First-principles data

r2SCAN gives LiC3O6(PF6) [R-3] a net moment of 0.00 μB/atom. r²SCANh predicts that tetragonal LaLiOS [P4/nmm] has a net moment of 0.00 μB/atom. PBEsol gives RbLu2TaO6 [P21] a net moment of 0.00 μB/atom. PBEsol predicts that trigonal RhOs2Pa3P3 [P3m1] has a net moment of 0.00 μB/atom. r2SCAN predicts that SrZn2Sb2 [Pnma] has a net moment of 0.00 μB/atom. r²SCAN+rVV10 gives monoclinic AuLiO2 [C2/m] a net moment of 0.00 μB/atom. r2SCAN gives La2YbO4 [Fd-3m] a net moment of 0.00 μB/atom. r2SCAN predicts that tetragonal neptunium(V) fluoride [I4/m] has a net moment of 0.00 μB/atom. r2SCAN gives cubic Ni3LiC [Pm-3m] (remark: the magnetic order is undecided) a net moment of 0.18 μB/atom. r²SCAN+rVV10 predicts that hexagonal Pb6BaK [P-6m2] has a net moment of 0.00 μB/atom. r2SCAN predicts that inverse spinel manganese cobaltite [Imma] (remark: the magnetic order is undecided) has a net moment of 0.43 μB/atom. When Co2MnO4 (spinel, Fd-3m) is measured, the saturation moment per atom is 0.0057 μB. r²SCAN+rVV10 predicts that Cs2NaI7 [I4/mmm] has a net moment of 0.00 μB/atom. r2SCAN predicts that Fe3IrO6 [Pc] has a net moment of 0.00 μB/atom. PBE gives UWC2 [Pnma] a net moment of 0.00 μB/atom. r2SCAN gives monoclinic CaP4 [P21/c] a net moment of 0.00 μB/atom. r2SCAN gives CsBaSb [P4/nmm] a net moment of 0.00 μB/atom. PBE gives triclinic PbAs2S4 [P1] a net moment of 0.00 μB/atom. r²SCAN+U+rVV10 predicts that orthorhombic CrC2O4·2H2O [I222] has a net moment of 0.00 μB/atom. r²SCAN+rVV10 gives tetragonal K2OsO6H4 [I4/m] a net moment of 0.00 μB/atom. r²SCAN+rVV10 gives orthorhombic Sn6PtMn6 [Amm2] a net moment of 0.56 μB/atom. r²SCAN+U+rVV10 predicts that monoclinic MnI2·2H2O [C2/m] has a net moment of 0.00 μB/atom. r2SCAN predicts that orthorhombic MoTaC [P21212] has a net moment of 0.00 μB/atom. r²SCAN+U gives tetragonal lithium cobalt orthosilicate [I-42m] a net moment of 0.00 μB/atom. r²SCAN+rVV10 gives NiCr2S4 [P21/m] (remark: the magnetic order is undecided) a net moment of 0.00 μB/atom. r2SCAN gives cubic perovskite barium ruthenium trioxide a net moment of 0.43 μB/atom. As measured, it has a saturation moment per atom of 0.16 μB (3C cubic perovskite). r2SCAN predicts that tetragonal Au2Cs4O [I4/mmm] has a net moment of 0.00 μB/atom. r2SCAN gives orthorhombic Ti3FeRbO8 [Amm2] a net moment of 0.00 μB/atom. PBE gives tetragonal ZnLa2SrO5 [I4/mcm] a net moment of 0.00 μB/atom. PBE predicts that orthorhombic TiBeCs2S4 [Fddd] has a net moment of 0.00 μB/atom. r²SCAN+rVV10 gives orthorhombic MnLi2Cl4 [Cmmm] a net moment of 0.00 μB/atom. r2SCAN predicts that rhombohedral WVC2 [R3m] has a net moment of 0.00 μB/atom. r²SCAN+rVV10 predicts that Tl2Be3S4 [C222] has a net moment of 0.00 μB/atom.